CuBi (Pmma, no. 51) by SCAN+rVV10 -> volume 21.1 Å³ per atom
PdAu2In2 (P-3m1, no. 164) by PBEsol -> volume 20.0 Å³ per atom
Co3RuPtNi3 (Fmmm, no. 69) by MVS -> magnetic moment 1.33 μB per atom
ordered Mg2Zn0.5Hg0.5As2 (P3m1, no. 156), -3% strain applied along the [0001] axis by PBEsol -> volume 20.3 Å³ per atom
ordered Sr0.5Ca0.5Co2N2 (I422, no. 97) by vdW-DF3-opt2 -> volume 14.3 Å³ per atom
Zr4RhCo (I422, no. 97) by r2SCAN -> theoretical band gap 0.00 eV
C6H8N2O2 (P2_1/c, no. 14) by HSE06+D3 -> shortest distance from C to its first shell of neighbours 1.082 Å, longest distance from C to its first shell of neighbours 1.476 Å
AgCu2GaTe4 (I-42m), +2% biaxial strain in the (001) plane, other dimensions held by AM05 -> density of states within about 0.2 eV of the Fermi level 0.648 states/eV per atom
HgO (P3_221, no. 154), +0.75% (10-10) biaxial strain by r2SCAN+D3(BJ) -> volume 16.3 Å³ per atom; vs measured: unstrained HgO (Imm2): volume 16.13 Å³/atom (diffraction)
VAu5As (P4/mmm) by PET-OMat-S (machine-learned potential) (remark: not the ground state) -> volume 18.9 Å³ per atom
ZnSnSb2 (I-42d), +1.5% uniaxial strain along [100] by PET-OMat-S (machine-learned potential) -> volume 33.0 Å³ per atom
Ni7GeAs2 (I4/mmm, no. 139) by MS-B86bl -> density of states within about 0.2 eV of the Fermi level 0.359 states/eV per atom
SrCu3Ge4O12 (Im-3, no. 204), lattice fixed to that of SrCu3Sn4O12 by HSE06 -> largest spin moment on one atom 0.738 μB
Pd4AgAuSn2 (P4/nmm, no. 129) by PBEsol -> volume 16.4 Å³ per atom
V2Al (I4/mmm, no. 139) by HSEsol (remark: without LO-TO splitting) -> highest zone-center phonon 363 cm⁻¹
W2Si3C5 (Imm2, no. 44) by r2SCAN -> longest distance from C to its first shell of neighbours 2.180 Å
Cu2GeTe3 (Imm2, no. 44), +1% strain applied along the [001] axis by LDA -> theoretical band gap 0.00 eV
CaCrCoC2 (I-4m2, no. 119) by PBEsol -> magnetic moment 0.12 μB per atom
Ta4Ir5Bi5 (I-4, no. 82) by MACE-MPA-0+D3(BJ) (machine-learned potential) (remark: without LO-TO splitting) -> highest zone-center phonon 133 cm⁻¹
PuBr3-type NdBr3 by r2SCAN+D3(BJ) -> magnetic moment 0.75 μB per atom
CsB3S5 (P1, no. 1) by optB88-vdW -> theoretical band gap 2.44 eV
Cu3NS4 (I-42m) by BEEF-vdW -> theoretical band gap 0.00 eV
BaZn2Bi2 (I4/mmm, no. 139), +0.5% strain applied along the [110] axis by PBEsol (remark: doubtful: the k-mesh, or the interpolation on it, may be too coarse) -> energy relative to the unstrained cell 0.009 meV/atom, uniaxial stress, positive in tension 0.058 GPa
Cu2ZnGeS4 (Ama2), on the lattice of Cu2ZnSnS4 by r2SCAN -> density of states within about 0.4 eV of the Fermi level 0.320 states/eV per atom